Computed values

O8P2SrTi (P-3m1, #164) / DFT-PBEsol / mean atomic volume: 13.0 Å³/atom [experimental value: O8P2SrTi (C2/c): volume 12.90 Å³/atom (293 K, diffraction)]
ordered CdS0.625Se0.25Te0.125 (P3m1, #156) / DFT-PBEsol / mean atomic volume: 26.7 Å³/atom